Calculated properties

zirconium palladium silicide (ZrPdSi) [F-43m, #216] by AM05 → mean atomic volume 18.3 Å³ per atom
B1 calcium monotelluride, +2% biaxial strain in the (001) plane by r2SCAN → mean atomic volume 33.7 Å³ per atom [measured: unstrained CaTe (Fm-3m): volume 31.93 Å³/atom (diffraction)]
D022 vanadium trialuminide, +2% biaxial strain in the (001) plane by PW91 → mean atomic volume 15.3 Å³ per atom
rock-salt NaCl, at 6 GPa by PET-OMAD-S (machine-learned potential) → mean atomic volume 18.8 Å³ per atom [measured: NaCl (Fm-3m) at ambient pressure: volume 22.42 Å³/atom (295 K, diffraction)]
B3 aluminum monophosphide, +2.4% uniaxial strain along [001] by GFN1-xTB (tight binding) → mean atomic volume 21.7 Å³ per atom
hafnium scandium nitride (HfScN2) [P4/mmm, #123] by PBE → mean atomic volume 11.5 Å³ per atom
intermetallic NiRu [R-3m, #166] by optB88-vdW → mean atomic volume 12.5 Å³ per atom
cristobalite-type boron orthophosphate [I-4, #82] by PET-OMat-S (machine-learned potential) → mean atomic volume 11.0 Å³ per atom [measured: volume 10.38 Å³/atom (diffraction)]